First-principles data

- TaP [I41md]: DFT (r2SCAN) lattice parameter along the a axis 3.324 Å, unit-cell edge length c 11.40 Å, calculated density 11.17 g/cc, average nearest-neighbor distance 2.526 Å, mean interatomic distance between tantalum and its 6 nearest neighbouring atoms 2.532 Å [measured: a = 3.32, c = 11.34 Å (body-centred tetragonal, non-centrosymmetric, single crystal, 300 K, x-ray diffraction), density 11.15 g/cm³ (tetragonal, theoretical density)]
- ordered NiGe0.25Si0.75 [R3], iron substitutional on nickel (Fe_Ni) (next to 1 Ge, 6 Ni and 6 Si), Fe doping level: 12.5%: DFT (r2SCAN) lattice parameter along the a axis 6.344 Å, unit-cell edge length c 7.834 Å, average nearest-neighbor distance at the 13-coordinate dopant site 2.576 Å, relative change in mean atomic volume -1.396 %
- ferroelectric LiTaO3 [R3c]: DFT-PBE lattice parameter along the a axis 5.191 Å, unit-cell edge length c 13.91 Å, calculated density 7.239 g/cc, average nearest-neighbor distance 1.956 Å, minimum nearest-neighbour distance 1.930 Å [measured: a = 5.153, c = 13.755 Å (rhombohedral), density 7.45 g/cm³ (3m, single crystal)]
- FeTeO4F [C2/c]: DFT-PBEsol (remark: not the ground state) lattice parameter along the a axis 7.872 Å, unit-cell edge length c 7.721 Å, calculated density 4.456 g/cc, average nearest-neighbor distance 1.874 Å, angle between the a and c axes of the conventional cell 120.3 °, mean interatomic distance between tellurium and its 4 nearest neighbouring atoms 1.836 Å
- TiTaAl2 [P2/m], Ge substituting for Al (next to 6 Al, 2 Ta and 4 Ti), 1 in 18: DFT-PBE lattice parameter along the a axis 5.010 Å, lattice parameter b 2.872 Å, unit-cell edge length c 5.080 Å, average nearest-neighbor distance at the 12-coordinate dopant site 2.886 Å, relative change in mean atomic volume -0.084 %
- wurtzite AlP: DFT-PBEsol lattice parameter along the a axis 3.866 Å, unit-cell edge length c 6.347 Å
- NbTaN [P31m], sulfur substitutional on nitrogen (S_N) (site 1 of 2), 1 in every 9 substituted: DFT (r2SCAN) lattice parameter along the a axis 5.362 Å, unit-cell edge length c 4.994 Å, average nearest-neighbor distance at the 6-coordinate dopant site 2.322 Å, relative change in mean atomic volume 3.125 %
- PtF4 [Fdd2]: DFT-PBEsol lattice parameter along the a axis 9.297 Å, lattice parameter b 9.485 Å, unit-cell edge length c 5.828 Å, calculated density 7.007 g/cc, average nearest-neighbor distance 1.909 Å, minimum nearest-neighbour distance 1.869 Å [measured: a = 9.284, b = 9.59, c = 5.712 Å (293 K, diffraction, on the paper's own axes), density 7.08 g/cm³]
- ordered NiSe0.5Te0.5 [P4mm]: PBE+D3(BJ) lattice parameter along the a axis 3.624 Å, unit-cell edge length c 5.498 Å, calculated density 7.451 g/cc, average nearest-neighbor distance 2.397 Å, average spacing between adjacent layers 5.498 Å
- ZnSe, gold substitutional on zinc (Au_Zn), 1 in every 16 substituted: DFT-PBE lattice parameter along the a axis 5.752 Å, average nearest-neighbor distance at the 4-coordinate dopant site 2.583 Å, relative change in mean atomic volume 0.683 %
- TiSn3S3Se5 [P3m1]: PBE+D3(BJ) lattice parameter along the a axis 3.705 Å, unit-cell edge length c 23.59 Å
- NbV3O8 [C2/m]: DFT-PBEsol lattice parameter along the a axis 9.206 Å, lattice parameter b 5.756 Å, unit-cell edge length c 4.616 Å
- hcp Y [P6_3/mmc]: DFT (r2SCAN) lattice parameter along the a axis 3.686 Å, unit-cell edge length c 5.694 Å, calculated density 4.408 g/cc, average nearest-neighbor distance 3.554 Å, minimum nearest-neighbour distance 3.554 Å [measured: a = 3.648, c = 5.732 Å (α-Y, Mg type), density 4.472 g/cm³ (hcp)]
- In3P2Sb [P3m1], tellurium substitutional on antimony (Te_Sb), 1 in every 4 substituted: DFT (r2SCAN) lattice parameter along the a axis 4.344 Å, unit-cell edge length c 10.69 Å, average nearest-neighbor distance at the 4-coordinate dopant site 2.892 Å, relative change in mean atomic volume 1.234 %
- AlCo2Ti [P4/mmm]: DFT-PBEsol lattice parameter along the a axis 2.923 Å, unit-cell edge length c 5.602 Å
- rock-salt HfC [Fm-3m]: DFT (LDA) lattice parameter along the a axis 4.579 Å [measured: a = 4.638 Å]